PBEsol predicts that Hf1 P2 Pt2 (space group P3̄m1) has a density of states within about 0.2 eV of the Fermi level of 0.497 states/eV per atom.
AM05 predicts that In2 Ta3 Zr3 (space group I4mm) has a density of states within about 0.2 eV of the Fermi level of 0.806 states/eV per atom.
LAK predicts that ordered Zr₀.₅Ti₀.₅Pd (space group P4/mmm) (under biaxial strain of -1% in the (001) plane) has a density of states within about 0.2 eV of the Fermi level of 0.828 states/eV per atom, a mean Fermi velocity of 4.068 10⁵ m/s, an energy relative to the unstrained cell of 1.991 meV/atom and a mean in-plane stress, positive in tension of -1.864 GPa.
r²SCAN gives Co3 Ni1 Pd2 Pt2 (space group I4̄m2) (under biaxial strain of -1.5% in the (100) plane) (remark: doubtful: the cells may differ in a second way, such as a distortion that only some of them made, so their differences needn't come from the stated change) a density of states within about 0.2 eV of the Fermi level of 0.769 states/eV per atom.
r2SCAN+SOC gives Au1 In2 Ni2 (space group P3m1) (16 GPa) a density of states within about 0.2 eV of the Fermi level of 0.452 states/eV per atom.
PBEsol+SOC gives Mn2 Sc1 (space group Fd3̄m) (lattice fixed to that of HoMn₂) a density of states within about 0.2 eV of the Fermi level of 1.355 states/eV per atom and a largest orbital moment on one atom, in size of 0.008 μB.
PBEsol gives Co3Al2 (space group R-3m) (-1.6% uniaxial strain along [0001]) a density of states within about 0.2 eV of the Fermi level of 1.100 states/eV per atom, a spin polarisation near the Fermi level of -66.72 %, a largest spin moment on one atom of 0.869 μB, an energy relative to the unstrained cell of 2.835 meV/atom and a uniaxial stress, positive in tension of -4.522 GPa.
WC predicts that Co2 Sb2 Zr1 (space group P3̄m1) (1.5 GPa) has a density of states within about 0.2 eV of the Fermi level of 0.787 states/eV per atom.
rev-vdW-DF2 gives Al1 As3 In2 (space group I4/mmm) a density of states within about 0.2 eV of the Fermi level of 0.512 states/eV per atom.
r²SCAN gives Au5 Pd1 (space group P4/mmm) a density of states within about 0.2 eV of the Fermi level of 0.305 states/eV per atom.
AM05 gives In1 N1 Sc1 Y2 (space group P4/mmm) a density of states within about 0.2 eV of the Fermi level of 0.438 states/eV per atom, a shear modulus (Hill average) of 73.59 GPa, a Young's modulus (Hill average) of 176.6 GPa, an elastic constant C11 of 202.4 GPa, an elastic constant C12 of 35.76 GPa and an elastic constant C13 of 54.10 GPa.
optB86b-vdW+U gives Mo1 O2 P1 Sr1 (space group P4/mmm) (4 GPa) a density of states within about 0.2 eV of the Fermi level of 0.308 states/eV per atom.
r²SCAN predicts that As1 Lu1 Pt5 (space group P4/mmm) has a density of states within about 0.2 eV of the Fermi level of 0.248 states/eV per atom, a shear modulus (Hill average) of 67.63 GPa, a Young's modulus (Hill average) of 182.4 GPa, an elastic constant C11 of 275.9 GPa, an elastic constant C12 of 181.1 GPa and an elastic constant C13 of 148.7 GPa.
r²SCAN predicts that TaMn2Ga (space group Fm-3m) has a density of states within about 0.2 eV of the Fermi level of 0.632 states/eV per atom, a mean Fermi velocity of 3.535 10⁵ m/s, a spin polarisation near the Fermi level of -2.67 %, a shear modulus (Hill average) of 60.54 GPa, a Young's modulus (Hill average) of 154.3 GPa and an elastic constant C11 of 152.8 GPa.
OFR2 predicts that Ag1 Cr1 Pd2 (space group P4/mmm) (16 GPa) has a density of states within about 0.2 eV of the Fermi level of 0.652 states/eV per atom, a mean Fermi velocity of 3.637 10⁵ m/s, a spin polarisation near the Fermi level of 68.54 % and a largest spin moment on one atom of 3.260 μB.
MS0 gives In6Te2S (space group C2/m) a density of states within about 0.2 eV of the Fermi level of 0.287 states/eV per atom.
TASK predicts that In5 La1 Y4 (space group P4/mmm) has a density of states within about 0.2 eV of the Fermi level of 0.435 states/eV per atom.
r²SCAN gives Ni7Cd (space group Fm-3m) a density of states within about 0.2 eV of the Fermi level of 1.050 states/eV per atom, a spin polarisation near the Fermi level of -70.18 % and a largest spin moment on one atom of 0.780 μB.
rSCAN gives WAs₂ (tungsten diarsenide) (space group Cmc2₁) (ε_[001] = -1%, uniaxial) a density of states within about 0.2 eV of the Fermi level of 0.183 states/eV per atom.
HSE06 predicts that Se3 Si2 (space group P3̄1m) has a density of states within about 0.2 eV of the Fermi level of 0.316 states/eV per atom.
WC gives gamma′-tetracobalt nitride a density of states within about 0.2 eV of the Fermi level of 1.341 states/eV per atom, a spin polarisation near the Fermi level of -79.56 % and a largest spin moment on one atom of 1.907 μB. Experiment gives Co4N (Pm-3m) an ordered moment of 1.48 μB (film, for Co, 300 K, XMCD).
MS2 predicts that Zr₂GeC MAX phase (under biaxial strain of +0.75% in the (0001) plane) has a density of states within about 0.2 eV of the Fermi level of 0.366 states/eV per atom.
optPBE-vdW predicts that Al1 Ni1 Ru2 (space group Fm3̄m) (under biaxial strain of +0.5% in the (001) plane) has a density of states within about 0.2 eV of the Fermi level of 1.198 states/eV per atom, a mean Fermi velocity of 2.607 10⁵ m/s, an energy relative to the unstrained cell of 0.381 meV/atom and a mean in-plane stress, positive in tension of 1.015 GPa.
optPBE-vdW predicts that Cu3 Pt4 (space group I4/mmm) has a density of states within about 0.2 eV of the Fermi level of 1.073 states/eV per atom.
TM gives Ca2 Ir4 Pb3 Zn1 (space group P4̄m2) a density of states within about 0.2 eV of the Fermi level of 0.530 states/eV per atom.
WC predicts that Ta5Cr4 (space group I4/mmm) (-3% biaxial strain in the (110) plane) has a density of states within about 0.2 eV of the Fermi level of 0.792 states/eV per atom.
r²SCAN gives C2 Fe1 Y1 (space group P4/nmm) a density of states within about 0.2 eV of the Fermi level of 0.463 states/eV per atom, a spin polarisation near the Fermi level of -27.35 % and a largest spin moment on one atom of 2.389 μB.
BEEF-vdW gives Cr1 Ni1 Sb2 (space group P6₃/mmc) (remark: not the ground state) a density of states within about 0.2 eV of the Fermi level of 0.664 states/eV per atom, a spin polarisation near the Fermi level of 6.48 % and a largest spin moment on one atom of 3.469 μB.
r²SCAN gives Co1 Ge3 Ni3 Zr2 (space group Amm2) (under biaxial strain of +2% in the (001) plane) a density of states within about 0.2 eV of the Fermi level of 0.682 states/eV per atom, an energy relative to the unstrained cell of 11.65 meV/atom and a mean in-plane stress, positive in tension of 6.285 GPa.
AM05 gives Co2 Cr1 Ge1 (space group P4/mmm) (under biaxial strain of +1.6% in the (110) plane) a density of states within about 0.2 eV of the Fermi level of 0.592 states/eV per atom, a mean Fermi velocity of 2.100 10⁵ m/s, a spin polarisation near the Fermi level of 75.11 % and a largest spin moment on one atom of 2.044 μB.
LDA predicts that MnIr4Al5 (space group P4/mmm) (on the lattice of MnCo4Al5) has a density of states within about 0.2 eV of the Fermi level of 0.271 states/eV per atom, a spin polarisation near the Fermi level of -49.27 % and a largest spin moment on one atom of 1.012 μB.
HSE12s gives La2 S1 Sb2 Sc4 (space group Cm) a density of states within about 0.2 eV of the Fermi level of 0.716 states/eV per atom.